Calculations on rhombohedral CsLaTl2I6 (R3) (constrained to the RbLaTl2I6 lattice) with hybrid DFT (HSE06) (remark: without LO-TO splitting) yield a maximum zone-center phonon frequency (no LO-TO splitting) of 127 1/cm.
With AM05, we obtain for cubic Au4In7Pd (P-43m) a mean atomic volume of 22 Å³ per atom.
With PET-MAD-S 1.6 (machine-learned potential), we obtain for cubic Au3SbSe4 (P-43m) a mean atomic volume of 24 Å³ per atom.
With Stillinger-Weber (force field), we obtain for Cd4Zn2Se5Te (P3m1) (at 1 GPa) (remark: without LO-TO splitting) a maximum zone-center phonon frequency (no LO-TO splitting) of 317 1/cm.
Calculations on orthorhombic BaPtAs2 (Cmcm) with DFT (LDA) yield an electronic density of states near the Fermi level (within about 0.2 eV) of 0.354 states/eV per atom.
With Stillinger-Weber (force field), we obtain for cubic CdS (F-43m) (+2% [001] uniaxial strain, lateral dimensions fixed) a strain energy E_s of 3.285 meV/atom and a uniaxial stress (tension positive) of 2.095 GPa.
Calculations on monoclinic MoOBr2I2 (C2/m) with r2SCAN+rVV10 yield a softest optical mode frequency at q = 0 (negative if unstable) of -96.01 1/cm.
Calculations on tetragonal PdCo8 (I4/mmm) (+1% equibiaxial strain in (001)) with DFT-PBEsol yield a magnetization M of 1.5 Bohr magnetons per atom.
Calculations on Na2AcYS4 (P2/m) (at 1.5 GPa) with DFT-PBEsol yield a theoretical bandgap of 2.3 eV.
Calculations on orthorhombic CaSnO3 (Imma) with r2SCAN+rVV10 (remark: doubtful: it includes the strain energy of another functional's geometry) yield a ΔE relative to R-3 of 10.04 meV/atom.
Calculations on tetragonal Co8RhPt (P4/m) with WC yield a magnetization M of 1.5 Bohr magnetons per atom.
With rev-vdW-DF2, we obtain for rhombohedral Sb2Se2Te (R-3m) (external pressure of 3 GPa) a mean atomic volume of 27 Å³ per atom. In experiments on Sb2Se2Te (R3m) at ambient pressure, the volume is 28.79 Å³/atom (diffraction).